Compound; Symmetry; System; Method; Mean atomic volume [A^3/atom]; experiment
K2AgSb; No. 63; -; r²SCAN+rVV10; 33.3; K2AgSb (C2221): volume = 33.97 Å³/atom (diffraction)
thallium oxyfluoride; No. 166; -; r2SCAN meta-GGA; 13.3; -
Li3FeMoO5; No. 4; -; r²SCAN+U; 9.3; -
CaNbF7; No. 74; -; HSE06 hybrid DFT; 22.4; -
CaCuN; No. 139; -; DFT (PBE); 16.4; -
Nb8MoSe; No. 12; -; r²SCAN+rVV10; 17.6; -
LiMnFeCl6; Pnn2; -; r²SCAN+U; 21.2; -
Li2Eu2BiSb; No. 11; -; r2SCAN meta-GGA; 26.9; -
LiAgNi2F6; No. 71; -; DFT (PBEsol); 11.1; -
ordered K0.5Li0.5ZnP; No. 164; -; DFT (PBE); 20.1; -
Y2NiAl4Ge2; I4/mmm; -; r2SCAN meta-GGA; 18.3; -
LiSb(BO3)2; P63/m; -; r2SCAN meta-GGA; 10.1; -
Ba2TeO3; No. 44; -; r²SCAN+rVV10; 20.0; -
ScSbSe3; No. 160; -; r²SCAN+D4; 25.6; -
Mn4PN5; No. 5; -; r2SCAN meta-GGA; 10.8; -
beryllium dinitride; No. 176; -; r²SCAN+rVV10; 9.3; -
CoICl; No. 9; -; r²SCAN+U; 34.0; -
Tl3MnBr5; No. 193; -; r²SCAN+U+rVV10; 30.0; -
Y2Co8Ni9; No. 166; -; r2SCAN meta-GGA; 12.4; -
PdSCl; C2/m; -; r²SCAN+rVV10; 20.8; -
NbRhPt; No. 62; NSP calculation; r2SCAN meta-GGA; 15.5; -
zinc-blende CdTe; F-43m; -; r2SCAN meta-GGA; 35.2; volume = 34.01 Å³/atom (diffraction)
LiMnAlO4; No. 74; -; r²SCAN+U; 9.3; -
Cd3Ni4O8; No. 166; -; r2SCAN meta-GGA; 11.2; -
CsOsO3; P63/mmc; -; r2SCAN meta-GGA; 18.4; -
LiMnNiGe; No. 216; -; DFT (PBE); 12.5; -
RbBe2PS; Amm2; -; r2SCAN meta-GGA; 19.9; -
Na11Pt2Au7; Cm; -; DFT (PBEsol); 20.6; -
Cu3Hg(OH)6Cl2; No. 166; -; r²SCAN+rVV10; 11.2; -
Zr8O; No. 164; -; r2SCAN meta-GGA; 21.0; -
Cs4Br2ClF; No. 139; -; r²SCAN+rVV10; 34.0; -
Fe(SeO4)F; No. 15; -; r²SCAN+U; 12.9; -